Relaxed structures from a DFT study of interstitial F in La2O3 (P-3m1)

They can include metastable forms and reference structures, such as a clean host or a free molecule. Learned potentials proposed many of the starting structures, and made any amorphous part.

A periodic cell (FLa48O72, atomic moments summing to 0.9 μB), relaxed in r2SCAN:
121
Lattice="-11.8058 -6.8161 0 0 -13.6322 0 -7.8705 0 12.2532" pbc="T T T"
O -11.797 -13.62 0.018
O -7.865 -13.625 0.005
O -3.903 -13.639 0.026
O -5.905 -10.228 -0.001
O -1.949 -10.223 0.008
O -7.927 -6.806 0.029
O -11.815 -8.804 0.545
La -5.914 -14.773 1.512
La -9.839 -14.719 1.514
La -7.862 -11.364 1.507
La -3.922 -11.364 1.508
La -11.808 -11.315 1.508
La -5.906 -7.959 1.508
La -1.967 -7.914 1.506
La -7.899 -4.555 1.511
La -3.949 -4.559 1.502
La -11.818 -18.055 1.563
La -9.797 -7.959 1.574
La -2.033 -1.152 1.571
O -7.885 -15.906 2.158
O -11.802 -15.831 2.198
O -9.867 -12.464 2.192
O -5.876 -12.51 2.169
O -1.933 -12.518 2.162
O -7.871 -9.083 2.196
O -3.929 -9.083 2.152
O -9.895 -5.692 2.17
O -5.94 -5.694 2.164
O -1.937 -5.658 2.182
O -3.957 -2.282 2.197
O -11.816 -9.131 2.508
O -3.921 -11.358 3.947
O -11.827 -18.131 3.979
O -13.781 -14.755 3.953
O -5.925 -14.767 3.96
O -9.827 -14.745 3.965
O -11.81 -11.364 4.027
O -7.862 -11.351 3.982
O -5.896 -7.953 3.951
O -13.82 -7.946 4.011
O -9.815 -7.938 4.015
O -3.939 -4.56 3.97
O -7.896 -4.549 3.95
La -13.776 -19.315 4.625
La -11.802 -15.864 4.645
La -7.884 -15.909 4.618
La -13.771 -12.492 4.62
La -9.839 -12.475 4.623
La -5.899 -12.494 4.61
La -7.856 -9.079 4.642
La -3.93 -9.079 4.606
La -9.865 -5.668 4.624
La -5.912 -5.68 4.606
La -3.969 -2.288 4.637
La -11.816 -9.074 4.776
O -13.791 -17.023 6.139
O -9.861 -17.035 6.093
O -15.74 -13.651 6.129
O -11.799 -13.658 6.138
O -7.864 -13.609 6.138
O -3.974 -13.623 6.135
O -5.886 -10.21 6.126
O -11.828 -6.804 6.11
O -7.854 -6.795 6.132
O -5.897 -3.422 6.084
O -13.787 -10.22 6.153
O -9.838 -10.207 6.152
La -15.739 -18.153 7.608
La -13.767 -14.774 7.641
La -9.845 -14.753 7.613
La -15.734 -11.369 7.61
La -11.823 -11.355 7.628
La -7.875 -11.344 7.613
La -9.836 -7.949 7.648
La -5.883 -7.948 7.631
La -7.867 -4.592 7.577
La -11.824 -4.542 7.61
La -5.912 -1.109 7.61
La -13.817 -7.947 7.651
O -7.875 -2.299 8.172
O -15.73 -15.897 8.307
O -11.786 -15.899 8.291
O -13.755 -12.509 8.28
O -9.861 -12.481 8.281
O -5.894 -12.474 8.283
O -15.78 -9.083 8.288
O -11.828 -9.073 8.275
O -7.865 -9.063 8.277
O -13.802 -5.688 8.274
O -9.855 -5.681 8.258
O -5.892 -5.681 8.269
O -15.698 -11.379 10.009
O -7.882 -11.331 10.017
O -11.856 -4.567 10.005
O -7.877 -4.599 10.036
O -15.735 -18.158 10.07
O -17.696 -14.78 10.082
O -13.766 -14.764 10.095
O -9.805 -14.739 10.097
O -11.821 -11.338 10.074
O -13.797 -7.95 10.092
O -9.853 -7.967 10.079
O -17.755 -7.924 10.096
La -7.877 -2.363 10.597
La -17.679 -19.253 10.692
La -15.727 -15.892 10.749
La -11.794 -15.935 10.744
La -17.678 -12.493 10.734
La -13.778 -12.497 10.735
La -9.876 -12.44 10.691
La -15.775 -9.121 10.742
La -11.829 -9.068 10.741
La -7.866 -9.075 10.727
La -13.783 -5.673 10.731
La -9.881 -5.674 10.731
O -17.737 -17.044 12.248
F -7.872 -13.114 12.154
O -17.44 -10.427 12.18
O -11.817 -6.815 12.243
O -10.121 -3.615 12.18
O -13.779 -3.417 12.239

A periodic cell (FLa24O36, charge +1), relaxed in r2SCAN with forces of up to 0.25 eV/Å left:
61
Lattice="7.8705 0 -6.1266 -3.9353 6.8161 -6.1266 3.9353 6.8161 6.1266" pbc="T T T"
O 5.872 5.599 -8.251
O 1.911 5.686 -8.327
O 3.911 9.053 -8.341
La 3.819 4.516 -7.701
La 1.927 7.949 -7.669
La 5.909 7.931 -7.648
F 5.533 3.196 -6.242
O -0.026 6.795 -6.167
O 5.803 10.261 -6.157
O 3.905 6.771 -6.084
O 7.822 13.623 -6.09
O 7.698 4.436 -5.363
La 1.951 5.68 -4.676
La -0.041 9.067 -4.667
La 7.838 9.075 -4.662
La 5.84 12.477 -4.65
La 7.887 2.078 -4.638
La 3.817 2.208 -4.625
La -2.006 5.609 -4.646
La 5.753 5.787 -4.641
La 3.871 9.098 -4.616
O 5.87 1.136 -4.019
O -0.008 4.524 -4.014
O 3.918 4.503 -4.016
O -1.987 7.868 -3.962
O 1.935 7.931 -3.989
O 5.832 7.968 -3.969
O 3.873 11.355 -3.958
O 7.811 11.364 -3.97
O 7.826 4.516 -3.929
O 3.92 2.219 -2.252
O 9.758 5.626 -2.243
O 1.962 5.669 -2.185
O 5.879 5.683 -2.216
O 7.824 9.048 -2.216
O -0.057 9.123 -2.24
O 3.887 9.087 -2.17
O 1.905 12.477 -2.171
O -0.089 2.271 -2.126
La 0.025 4.549 -1.613
La 3.937 4.481 -1.553
La 9.755 7.854 -1.583
La 1.946 1.13 -1.507
La 1.89 7.973 -1.542
La 5.851 7.95 -1.522
La -0.066 11.347 -1.548
La 3.877 11.361 -1.512
La 7.806 4.496 -1.424
O 2.218 3.247 -0.093
O 5.908 3.403 -0.07
O -0.032 7.121 -0.084
O 7.821 6.756 -0.021
O 1.916 10.213 0.011
O 5.89 10.18 -0.047
O 3.873 6.8 0.052
La 2.005 5.69 1.408
La 5.845 5.673 1.505
La 3.873 9.064 1.478
O 3.889 4.552 2.135
O 1.938 7.904 2.15
O 5.817 7.936 2.174

A periodic cell (FLa24O36, charge +1), relaxed in HSE06 with forces of up to 0.53 eV/Å left:
61
Lattice="7.8705 0 -6.1266 -3.9353 6.8161 -6.1266 3.9353 6.8161 6.1266" pbc="T T T"
O 1.949 5.566 -8.352
O 5.866 5.646 -8.353
O 3.885 9.049 -8.326
La 3.915 4.486 -7.717
La 2.004 7.771 -7.693
La 5.849 7.905 -7.672
O -0.013 6.812 -6.215
O 3.862 6.771 -6.235
O 7.827 6.772 -6.174
O 5.815 3.357 -6.133
O 5.849 10.219 -6.138
O 2.383 10.49 -5.84
La 3.882 2.26 -4.779
La -2.006 5.644 -4.654
La 5.875 5.618 -4.651
La 1.926 5.682 -4.665
La 7.85 9.043 -4.671
La 5.841 12.438 -4.658
La 7.777 2.222 -4.631
La -0.081 9.046 -4.619
La 3.972 9.063 -4.564
O 5.822 1.085 -3.961
O -0.036 4.528 -4.035
O 3.872 4.516 -3.977
O 7.85 4.495 -4.03
O -2.038 7.916 -4.008
O 5.901 7.881 -3.997
O 1.941 7.967 -4.014
O 7.844 11.333 -4.042
O 3.908 11.369 -3.916
F 3.846 2.225 -2.295
O 1.869 5.717 -2.253
O -0.07 2.276 -2.217
O 5.883 5.628 -2.221
O 9.807 5.655 -2.22
O -0.069 9.06 -2.184
O 3.928 9.053 -2.176
O 7.849 9.05 -2.244
O 1.908 12.498 -2.148
La -0.038 4.54 -1.562
La 7.873 4.517 -1.595
La 3.823 4.673 -1.577
La 5.896 7.895 -1.559
La 9.805 7.921 -1.583
La 1.914 7.969 -1.556
La 1.822 1.114 -1.482
La -0.045 11.322 -1.547
La 3.887 11.331 -1.526
O 5.257 3.031 -0.459
O 1.95 3.387 -0.138
O 3.906 6.738 -0.096
O 1.931 10.185 -0.062
O 7.818 6.862 -0.027
O 5.923 10.15 -0.021
La 1.94 5.65 1.464
La 3.911 9.085 1.476
La 5.876 5.742 1.581
O 3.912 4.52 2.133
O 1.955 7.913 2.095
O 5.871 7.992 2.203
O 3.898 6.868 6.038

A periodic cell (FLa24O36, net moment 1 μB), relaxed in HSE06 with forces of up to 0.10 eV/Å left:
61
Lattice="7.8705 0 -6.1266 -3.9353 6.8161 -6.1266 3.9353 6.8161 6.1266" pbc="T T T"
O 3.892 9.135 -8.354
O 1.918 5.716 -8.227
O 5.925 5.701 -8.246
La 1.982 7.988 -7.653
La 5.853 7.984 -7.646
La 3.922 4.596 -7.487
O 3.941 6.858 -6.152
O 5.631 10.049 -6.192
O 1.968 3.436 -6.115
O 5.936 3.437 -6.107
O -0.082 6.884 -6.099
O 7.854 11.693 -5.579
La -0.031 9.056 -4.668
La 3.969 2.288 -4.632
La 7.861 2.414 -4.592
La 1.969 5.701 -4.604
La 5.943 5.75 -4.597
La 3.936 9.099 -4.641
La 7.869 9.176 -4.647
La -1.937 5.703 -4.548
La 5.83 12.495 -4.537
O 5.929 1.124 -3.988
O 0.003 4.591 -3.966
O 3.963 4.579 -4.004
O -2.029 7.959 -3.979
O 1.945 7.96 -3.998
O 5.959 7.996 -3.967
O 7.901 4.64 -3.934
O 3.897 11.377 -3.927
O 7.853 11.346 -3.632
O 0.005 2.322 -2.251
O 3.966 2.315 -2.211
O 1.996 5.686 -2.189
O 5.904 5.724 -2.17
O 9.89 5.746 -2.159
O -0.02 9.062 -2.222
O 3.973 9.088 -2.23
O 1.914 12.539 -2.164
O 7.863 9.123 -2.113
La -0.01 11.297 -1.661
La 2.004 1.219 -1.59
La 9.811 8.043 -1.579
La 0.023 4.566 -1.523
La 3.963 4.578 -1.526
La 7.89 4.572 -1.485
La 1.994 7.981 -1.537
La 5.91 7.994 -1.532
La 3.891 11.347 -1.497
F 0.018 0.56 -0.123
O 1.934 3.412 -0.053
O 5.917 3.435 -0.053
O 2.216 10.035 -0.083
O 7.894 6.788 0.036
O 0.052 6.854 0.025
O 3.93 6.853 0.003
La 5.899 5.707 1.485
La 1.969 5.77 1.485
La 3.946 9.114 1.468
O 3.922 4.54 2.04
O 5.951 7.971 2.138
O 1.925 8.02 2.168

A periodic cell (FLa24O36, charge -1), relaxed in HSE06:
61
Lattice="7.8705 0 -6.1266 -3.9353 6.8161 -6.1266 3.9353 6.8161 6.1266" pbc="T T T"
O 5.815 5.596 -8.263
O 1.952 5.679 -8.282
O 3.943 9.096 -8.297
La 5.933 7.902 -7.723
La 3.886 4.508 -7.632
La 1.989 7.951 -7.632
O 5.856 3.364 -6.099
O -0.001 6.831 -6.118
O 3.945 6.825 -6.144
O 5.882 10.295 -6.099
La 7.805 2.304 -4.652
La 5.878 5.691 -4.653
La 3.991 9.134 -4.652
La 7.888 9.112 -4.653
La 3.93 2.28 -4.611
La -1.904 5.691 -4.562
La 1.931 5.741 -4.562
La -0.029 9.033 -4.562
La 5.905 12.503 -4.611
O 0.033 4.425 -4.036
O 3.921 4.549 -3.989
O 7.856 4.56 -3.996
O -2.093 7.99 -4.029
O 2.058 8.048 -4.028
O 5.92 7.963 -3.997
O 7.875 11.377 -3.989
O 5.888 1.132 -3.933
O 3.935 11.38 -3.931
F -0.001 6.819 -3.09
O -0.008 2.286 -2.173
O 3.946 2.269 -2.158
O 5.912 5.694 -2.226
O 9.826 5.689 -2.225
O 3.931 9.085 -2.169
O 7.873 9.081 -2.226
O 1.97 12.517 -2.155
O 2.087 5.655 -2.136
O -0.036 9.211 -2.136
La 0.03 4.605 -1.597
La 1.902 7.957 -1.595
La 1.961 1.166 -1.506
La 3.994 4.529 -1.506
La 7.869 4.553 -1.547
La 5.906 7.956 -1.547
La 9.835 7.954 -1.549
La 3.917 11.347 -1.506
La -0.012 11.427 -1.506
O 5.95 3.477 -0.056
O 11.725 6.832 -0.058
O 5.936 10.153 -0.058
O 1.958 3.418 -0.017
O -0.002 6.817 -0.046
O 4.002 6.802 0.028
O 7.87 6.82 -0.026
O 1.96 10.216 -0.02
La 1.974 5.658 1.474
La 5.902 5.68 1.516
La 3.943 9.022 1.474
O 3.942 4.537 2.14
O 1.964 7.937 2.128
O 5.915 7.947 2.194

A periodic cell (FLa24O36, net moment 1 μB), relaxed in HSE06:
61
Lattice="7.8705 0 -6.1266 -3.9353 6.8161 -6.1266 3.9353 6.8161 6.1266" pbc="T T T"
O 1.936 5.671 -8.335
O 5.737 5.695 -8.339
O 3.934 9.073 -8.346
La 5.962 7.97 -7.747
La 3.864 4.547 -7.648
La 1.977 7.918 -7.626
O 7.781 6.872 -6.152
O 1.996 10.199 -6.157
O 5.883 10.235 -6.178
O 1.989 3.417 -6.105
O 5.869 3.443 -6.129
O 0.085 6.778 -6.122
O 3.915 6.814 -6.141
La 5.891 5.721 -4.659
La 3.894 2.298 -4.598
La 7.727 2.291 -4.637
La -1.947 5.736 -4.616
La 3.997 9.096 -4.639
La 7.879 9.122 -4.648
La 5.881 12.503 -4.633
La 1.908 5.671 -4.541
La 0.126 9.006 -4.542
O -2.025 8.129 -4.2
O 5.848 1.139 -3.951
O -0.051 4.435 -4.011
O 7.887 4.557 -4.022
O 5.924 7.969 -3.957
O 3.924 11.353 -3.961
O 7.857 11.384 -4.03
O 3.933 4.568 -3.933
O 2.123 7.953 -3.939
F 0.006 6.814 -3.072
O 5.961 5.688 -2.211
O 9.837 5.701 -2.224
O 7.874 9.104 -2.2
O 0.041 9.207 -2.157
O 1.968 12.509 -2.173
O 0 2.292 -2.139
O 3.916 2.265 -2.138
O 3.95 9.075 -2.136
O 2.02 5.5 -1.931
La 7.911 4.528 -1.563
La -0.133 4.629 -1.615
La 1.945 1.118 -1.535
La 4.08 4.529 -1.519
La 1.943 7.918 -1.537
La 5.922 7.951 -1.53
La 9.825 7.965 -1.538
La 3.919 11.333 -1.514
La -0.003 11.406 -1.515
O 1.955 3.459 -0.049
O 4.007 6.825 0.014
O 7.869 6.822 -0.017
O 11.74 6.827 -0.044
O 1.967 10.209 -0.029
La 1.982 5.715 1.492
La 5.911 5.678 1.503
La 3.935 9.052 1.477
O 3.928 4.531 2.098
O 1.961 7.953 2.14
O 5.905 7.942 2.191

A periodic cell (FLa24O36, charge +3), relaxed in HSE06 with forces of up to 0.99 eV/Å left:
61
Lattice="7.8705 0 -6.1266 -3.9353 6.8161 -6.1266 3.9353 6.8161 6.1266" pbc="T T T"
O 5.85 5.644 -8.361
O 1.952 5.574 -8.349
O 3.854 9.058 -8.317
La 3.919 4.472 -7.715
La 2.001 7.748 -7.709
La 5.833 7.905 -7.658
O 7.804 6.748 -6.173
O -0.006 6.84 -6.212
O 3.865 6.778 -6.228
O 5.829 3.368 -6.14
O 5.832 10.185 -6.137
O 2.365 10.47 -5.865
La 3.89 2.266 -4.776
La 5.884 5.609 -4.657
La 1.926 5.696 -4.669
La 7.84 9.038 -4.668
La 5.845 12.432 -4.661
La 7.768 2.224 -4.631
La -2.023 5.64 -4.649
La -0.116 9.036 -4.58
La 3.994 9.043 -4.557
O 5.819 1.08 -3.97
O -0.036 4.547 -4.027
O 3.87 4.522 -3.981
O 7.869 4.501 -4.005
O -2.064 7.917 -3.999
O 5.9 7.861 -3.977
O 1.933 7.983 -4.016
O 7.836 11.319 -4.048
O 3.903 11.355 -3.929
F 3.861 2.239 -2.279
O -0.065 2.277 -2.223
O 5.883 5.597 -2.204
O 1.877 5.717 -2.247
O 9.829 5.656 -2.226
O 3.929 9.04 -2.187
O 7.852 9.04 -2.242
O -0.085 9.063 -2.177
O 1.923 12.508 -2.16
La -0.059 4.548 -1.566
La 7.912 4.53 -1.597
La 3.802 4.687 -1.597
La 9.808 7.926 -1.59
La 1.903 7.984 -1.561
La 1.827 1.125 -1.488
La 5.901 7.897 -1.549
La -0.03 11.323 -1.546
La 3.882 11.313 -1.531
O 5.267 3.048 -0.443
O 1.949 3.386 -0.125
O 3.919 6.743 -0.102
O 1.951 10.207 -0.095
O 7.808 6.847 -0.021
O 5.908 10.136 -0.024
La 1.955 5.661 1.464
La 3.916 9.101 1.475
La 5.9 5.764 1.581
O 3.936 4.524 2.116
O 1.961 7.922 2.079
O 5.875 7.994 2.211
O 3.899 6.854 6.04

A periodic cell (FLa24O36, charge +3, net moment 2 μB), relaxed in HSE06 with forces of up to 0.18 eV/Å left:
61
Lattice="7.8705 0 -6.1266 -3.9353 6.8161 -6.1266 3.9353 6.8161 6.1266" pbc="T T T"
O 1.895 5.529 -8.364
O 5.812 5.668 -8.335
O 3.793 9.085 -8.309
La 3.878 4.477 -7.706
La 1.966 7.702 -7.713
La 5.772 7.936 -7.642
O 3.814 6.798 -6.245
O -0.057 6.862 -6.233
O 5.825 10.215 -6.191
O 5.819 3.355 -6.097
O 2.371 10.439 -5.948
La 3.884 2.275 -4.766
La -2.082 5.645 -4.654
La 5.926 5.597 -4.665
La 1.924 5.678 -4.676
La 7.874 9.048 -4.654
La 5.796 12.401 -4.673
La 7.708 2.209 -4.603
La 4.018 8.991 -4.55
La -0.113 8.915 -4.524
O 7.929 4.501 -4.052
O 5.788 1.051 -3.961
O -0.073 4.583 -4.022
O 3.884 4.553 -3.995
O -2.107 7.925 -3.972
O 5.94 7.858 -3.995
O 1.937 7.982 -4.013
O 3.838 11.302 -3.973
O 7.807 11.316 -4.033
O 9.874 5.711 -2.251
F 3.865 2.294 -2.24
O 5.926 5.591 -2.225
O 1.875 5.717 -2.248
O -0.09 9.016 -2.176
O 3.953 9.017 -2.183
O 7.88 9.046 -2.217
O 1.879 12.459 -2.212
O 0.044 2.359 -2.105
La 7.976 4.566 -1.654
La -0.11 4.652 -1.59
La 3.851 4.76 -1.65
La 5.939 7.889 -1.553
La 9.871 7.975 -1.551
La -0.047 11.286 -1.567
La 3.848 11.272 -1.554
La 1.869 0.997 -1.5
La 1.929 7.981 -1.529
O 5.274 3.056 -0.368
O 1.995 3.381 -0.099
O 3.928 6.731 -0.1
O 1.92 10.191 -0.103
O -0.006 6.768 -0.022
O 7.807 6.824 -0.022
O 5.904 10.153 0.016
La 1.976 5.764 1.475
La 5.856 5.778 1.54
La 3.968 9.152 1.509
O 3.888 4.43 2.005
O 2.024 7.987 2.134
O 5.889 7.975 2.222
O 3.938 6.842 6.035

A periodic cell (FLa24O36, charge +2, net moment 1 μB), relaxed in HSE06 with forces of up to 0.18 eV/Å left:
61
Lattice="7.8705 0 -6.1266 -3.9353 6.8161 -6.1266 3.9353 6.8161 6.1266" pbc="T T T"
O 1.928 5.528 -8.378
O 5.84 5.639 -8.343
O 3.819 9.07 -8.301
La 3.9 4.457 -7.723
La 1.987 7.701 -7.719
La 5.802 7.901 -7.64
O 3.831 6.781 -6.242
O 7.815 6.769 -6.172
O 0.001 6.862 -6.209
O 5.819 3.357 -6.102
O 5.811 10.207 -6.14
O 2.369 10.475 -5.906
La 3.888 2.286 -4.774
La 1.907 5.714 -4.683
La 7.859 9.016 -4.665
La 5.815 12.405 -4.678
La 7.738 2.211 -4.619
La -2.044 5.642 -4.647
La 5.9 5.587 -4.641
La -0.164 9.015 -4.565
La 4.017 9.008 -4.545
O 7.828 11.309 -4.055
O 5.802 1.051 -3.968
O 3.853 4.544 -3.984
O 7.9 4.496 -4.037
O -0.051 4.553 -4.046
O 5.917 7.843 -3.974
O -2.089 7.909 -3.967
O 1.925 8.03 -4.035
O 3.854 11.321 -3.947
F 3.915 2.274 -2.255
O 9.861 5.665 -2.251
O 1.85 5.756 -2.275
O -0.059 2.303 -2.207
O 5.894 5.562 -2.196
O 3.943 9.023 -2.176
O 7.859 9.025 -2.236
O -0.115 9.057 -2.174
O 1.928 12.526 -2.148
La 7.957 4.546 -1.644
La -0.054 4.57 -1.57
La 3.768 4.717 -1.608
La 9.837 7.929 -1.59
La 1.896 7.998 -1.561
La -0.006 11.331 -1.554
La 1.842 1.145 -1.46
La 5.911 7.862 -1.543
La 3.872 11.298 -1.54
O 5.317 3.074 -0.386
O 2.01 3.391 -0.141
O 3.917 6.721 -0.095
O 1.93 10.188 -0.104
O 7.805 6.827 -0.026
O 5.922 10.138 -0.024
La 1.988 5.657 1.438
La 3.926 9.115 1.482
La 5.884 5.808 1.605
O 3.972 4.497 2.112
O 1.979 7.92 2.084
O 5.892 8.028 2.234
O 3.912 6.876 6.041

A periodic cell (FLa24O36, charge +1), relaxed in DD-RSH-CAM with forces of up to 0.81 eV/Å left:
61
Lattice="7.8705 0 -6.1266 -3.9353 6.8161 -6.1266 3.9353 6.8161 6.1266" pbc="T T T"
O 1.949 5.57 -8.351
O 5.866 5.646 -8.354
O 3.886 9.05 -8.327
La 3.914 4.487 -7.721
La 2.004 7.775 -7.694
La 5.851 7.906 -7.679
O -0.012 6.811 -6.216
O 3.858 6.773 -6.238
O 7.825 6.772 -6.175
O 5.811 3.356 -6.13
O 5.849 10.221 -6.137
O 2.382 10.488 -5.845
La 3.881 2.259 -4.772
La 1.927 5.681 -4.659
La 7.849 9.043 -4.666
La 7.778 2.222 -4.626
La -2.006 5.643 -4.649
La 5.875 5.619 -4.644
La -0.08 9.046 -4.621
La 3.969 9.066 -4.561
La 5.842 12.439 -4.649
O 5.824 1.087 -3.955
O -0.035 4.528 -4.033
O 3.872 4.515 -3.971
O 7.849 4.496 -4.026
O -2.036 7.917 -4.008
O 5.898 7.883 -3.995
O 1.94 7.968 -4.013
O 7.845 11.334 -4.039
O 3.908 11.369 -3.915
F 3.845 2.224 -2.294
O 1.872 5.715 -2.253
O -0.071 2.276 -2.219
O 5.884 5.629 -2.221
O 9.806 5.655 -2.221
O -0.068 9.06 -2.189
O 3.928 9.054 -2.179
O 7.849 9.051 -2.246
O 1.907 12.496 -2.154
La -0.037 4.541 -1.567
La 7.873 4.517 -1.596
La 3.826 4.671 -1.577
La 5.896 7.897 -1.565
La 9.805 7.921 -1.588
La 1.914 7.969 -1.562
La -0.045 11.321 -1.554
La 1.821 1.112 -1.489
La 3.887 11.332 -1.532
O 5.258 3.031 -0.457
O 1.95 3.385 -0.141
O 3.905 6.732 -0.099
O 1.931 10.183 -0.063
O 7.818 6.867 -0.025
O 5.926 10.147 -0.019
La 1.939 5.649 1.469
La 3.911 9.084 1.482
La 5.876 5.737 1.583
O 3.911 4.519 2.132
O 1.955 7.912 2.098
O 5.871 7.988 2.205
O 3.902 6.872 6.035

A periodic cell (FLa24O36, net moment 1 μB), relaxed in DD-RSH-CAM with forces of up to 0.12 eV/Å left:
61
Lattice="7.8705 0 -6.1266 -3.9353 6.8161 -6.1266 3.9353 6.8161 6.1266" pbc="T T T"
O 3.892 9.134 -8.357
O 1.918 5.716 -8.229
O 5.926 5.701 -8.247
La 1.981 7.989 -7.658
La 5.852 7.985 -7.648
La 3.922 4.595 -7.492
O 3.94 6.858 -6.153
O 5.629 10.047 -6.192
O 1.967 3.436 -6.116
O 5.936 3.436 -6.106
O -0.084 6.886 -6.098
O 7.854 11.702 -5.578
La -0.031 9.056 -4.664
La 3.967 2.288 -4.628
La 7.862 2.412 -4.591
La 1.97 5.701 -4.601
La 5.944 5.749 -4.595
La 3.936 9.099 -4.638
La 7.87 9.176 -4.639
La -1.936 5.705 -4.54
La 5.828 12.496 -4.53
O 5.929 1.125 -3.987
O 0.003 4.592 -3.965
O 3.964 4.579 -4.001
O -2.029 7.959 -3.977
O 1.944 7.959 -3.996
O 5.959 7.995 -3.965
O 7.901 4.638 -3.933
O 3.897 11.376 -3.925
O 7.853 11.346 -3.635
O 0.005 2.323 -2.252
O 3.965 2.315 -2.212
O 1.997 5.685 -2.192
O 5.904 5.724 -2.174
O 9.892 5.745 -2.159
O -0.02 9.065 -2.222
O 3.973 9.087 -2.231
O 1.911 12.537 -2.165
O 7.865 9.12 -2.113
La -0.011 11.297 -1.666
La 2.003 1.218 -1.593
La 9.813 8.042 -1.581
La 0.023 4.566 -1.527
La 3.964 4.578 -1.53
La 7.889 4.572 -1.49
La 1.994 7.981 -1.541
La 5.909 7.993 -1.537
La 3.891 11.346 -1.501
F 0.019 0.571 -0.127
O 1.933 3.411 -0.054
O 5.918 3.434 -0.055
O 2.217 10.034 -0.083
O 7.893 6.786 0.037
O 0.055 6.853 0.026
O 3.929 6.853 0.003
La 5.899 5.706 1.488
La 1.968 5.769 1.49
La 3.946 9.115 1.471
O 3.922 4.541 2.042
O 5.95 7.97 2.14
O 1.926 8.019 2.172

A periodic cell (FLa24O36, charge -1), relaxed in DD-RSH-CAM:
61
Lattice="7.8705 0 -6.1266 -3.9353 6.8161 -6.1266 3.9353 6.8161 6.1266" pbc="T T T"
O 5.818 5.597 -8.266
O 1.953 5.678 -8.285
O 3.944 9.095 -8.299
La 5.935 7.9 -7.728
La 3.889 4.509 -7.638
La 1.989 7.951 -7.639
O 5.856 3.363 -6.097
O -0.001 6.831 -6.118
O 3.945 6.825 -6.144
O 5.881 10.296 -6.098
La 3.931 2.281 -4.606
La 7.806 2.302 -4.646
La -1.901 5.692 -4.556
La 1.928 5.743 -4.556
La 5.877 5.691 -4.647
La -0.029 9.03 -4.557
La 3.989 9.134 -4.646
La 7.889 9.112 -4.647
La 5.906 12.502 -4.607
O 0.033 4.428 -4.032
O 3.92 4.55 -3.987
O 7.855 4.558 -3.994
O -2.091 7.988 -4.025
O 2.056 8.047 -4.024
O 5.919 7.965 -3.994
O 7.876 11.377 -3.987
O 5.888 1.132 -3.932
O 3.934 11.38 -3.931
F -0.001 6.819 -3.09
O -0.007 2.287 -2.175
O 3.946 2.271 -2.161
O 5.911 5.694 -2.227
O 9.826 5.689 -2.227
O 3.93 9.085 -2.171
O 7.873 9.082 -2.227
O 1.968 12.516 -2.157
O 2.084 5.657 -2.139
O -0.037 9.208 -2.139
La 0.031 4.608 -1.602
La 7.869 4.552 -1.552
La 1.899 7.956 -1.6
La 5.906 7.957 -1.551
La 9.836 7.954 -1.553
La 1.961 1.167 -1.512
La 3.993 4.531 -1.512
La 3.917 11.347 -1.512
La -0.013 11.424 -1.512
O 5.95 3.479 -0.057
O 11.723 6.832 -0.059
O 5.938 10.152 -0.06
O 1.958 3.418 -0.017
O -0.002 6.817 -0.046
O 4.003 6.802 0.03
O 7.87 6.82 -0.027
O 1.96 10.215 -0.02
La 1.974 5.658 1.48
La 5.901 5.68 1.52
La 3.944 9.024 1.48
O 3.942 4.536 2.141
O 1.965 7.937 2.13
O 5.915 7.948 2.195

A periodic cell (FLa24O36, net moment 1 μB), relaxed in DD-RSH-CAM with forces of up to 0.11 eV/Å left:
61
Lattice="7.8705 0 -6.1266 -3.9353 6.8161 -6.1266 3.9353 6.8161 6.1266" pbc="T T T"
O 1.935 5.671 -8.334
O 5.743 5.695 -8.339
O 3.931 9.073 -8.344
La 5.962 7.969 -7.752
La 3.865 4.55 -7.65
La 1.972 7.919 -7.625
O 7.784 6.873 -6.152
O 1.993 10.199 -6.158
O 5.883 10.238 -6.178
O 1.989 3.415 -6.104
O 5.873 3.442 -6.128
O 0.082 6.777 -6.122
O 3.915 6.815 -6.14
La 5.896 5.719 -4.659
La 3.892 2.297 -4.592
La 7.726 2.283 -4.627
La -1.947 5.739 -4.609
La 3.998 9.094 -4.635
La 7.881 9.126 -4.643
La 5.879 12.503 -4.625
La 1.908 5.673 -4.534
La 0.122 8.999 -4.537
O -2.028 8.124 -4.191
O -0.051 4.44 -4.008
O 7.893 4.553 -4.022
O 5.926 7.968 -3.958
O 3.923 11.351 -3.961
O 7.856 11.387 -4.025
O 5.846 1.139 -3.945
O 3.937 4.567 -3.935
O 2.12 7.955 -3.939
F 0.005 6.815 -3.073
O 5.961 5.687 -2.216
O 9.837 5.705 -2.224
O 7.876 9.107 -2.201
O 0.04 9.203 -2.16
O 1.965 12.505 -2.179
O 0.006 2.296 -2.139
O 3.909 2.268 -2.137
O 3.952 9.074 -2.14
O 2.024 5.509 -1.943
La 7.912 4.529 -1.569
La -0.125 4.638 -1.621
La 1.943 1.109 -1.546
La 4.076 4.536 -1.528
La 1.943 7.916 -1.544
La 5.924 7.951 -1.536
La 9.828 7.971 -1.54
La 3.918 11.331 -1.52
La -0.005 11.401 -1.52
O 1.955 3.451 -0.042
O 4.008 6.826 0.014
O 7.87 6.822 -0.018
O 11.738 6.826 -0.044
O 1.967 10.209 -0.029
La 1.983 5.722 1.502
La 5.908 5.672 1.502
La 3.935 9.057 1.481
O 3.922 4.527 2.098
O 1.964 7.956 2.145
O 5.902 7.938 2.19
